HSE06 hybrid DFT predicts that BaAg2GeS4 (space group I222) has a mean atomic volume of 24 Å³/atom. Measurements on BaAg2GeS4 (I-42m) find a volume of 23.36 Å³/atom (diffraction).
HSE06 hybrid DFT predicts that Be2CuGaS4 (space group I-42m) has a mean atomic volume of 16 Å³/atom.
GGA-PBEsol gives LaScIn (space group P4/nmm) a mean atomic volume of 29 Å³/atom.
GGA-PBEsol predicts that Na4Ag2SbBi (space group Amm2) has a mean atomic volume of 26 Å³/atom.
HSE06 hybrid DFT gives ZrTi2WC4 (space group C2/m) a mean atomic volume of 11 Å³/atom.
GGA-PBEsol gives Ca3Ag7Zn2 (space group R-3m) a mean atomic volume of 20 Å³/atom.
GGA-PBEsol predicts that Ca3Pt4Ga2 (space group C2/m) has a mean atomic volume of 21 Å³/atom.
r2SCAN meta-GGA gives TaH2 (space group Fm-3m) a mean atomic volume of 8 Å³/atom.
PET-OMAD-S (machine-learned potential) gives LaRhBN (space group P4/nmm) a mean atomic volume of 14 Å³/atom.
PET-OMat-S (machine-learned potential) predicts that Cs2SrZn2S4 (space group C2/m) has a mean atomic volume of 29 Å³/atom.
HSE06 hybrid DFT predicts that K2LiSb (space group Cmcm) has a mean atomic volume of 36 Å³/atom.
r2SCAN+D3(BJ) gives MoReSe4 (space group Cm) a mean atomic volume of 20 Å³/atom.